Computed values

- ordered Sn0.2Si0.8C (Imm2): PET-MAD-S 1.6 (machine-learned potential) volume per atom 11.4 Å^3/atom
- rock-salt barium oxide, external pressure of 1 GPa: WC volume per atom 20.4 Å^3/atom
- HfO2 (hafnium oxide) (P42/nmc): TPSS volume per atom 11.0 Å^3/atom [lab value: HfO2 (P21/c): volume 11.53 Å³/atom (diffraction)]
- KNaZn2P2 (P-3m1): r2SCAN volume per atom 21.8 Å^3/atom
- scrutinyite (lead dioxide): MACE-MPA-0 (machine-learned potential) volume per atom 14.4 Å^3/atom [lab value: volume 13.49 Å³/atom (diffraction)]
- Hf3S2Se2Te2 (P3m1): rVV10 volume per atom 26.5 Å^3/atom
- Ta2GaC MAX phase (P63/mmc), -2.4% biaxial strain in the (0001) plane: PBEsol volume per atom 13.6 Å^3/atom
- TiIrP (F-43m): PBEsol volume per atom 15.8 Å^3/atom
- Ba2Mg2Al5Ga (C222): r2SCAN+D3(BJ)-ATM volume per atom 24.6 Å^3/atom
- Ga3SbTe2 (P-3m1): PET-OMat-S (machine-learned potential) volume per atom 25.3 Å^3/atom
- Al2C3N6 (R-3c): r2SCAN volume per atom 10.6 Å^3/atom
- Li2CdSiSe2Te2 (Fmm2): r2SCAN+D3(BJ) volume per atom 26.4 Å^3/atom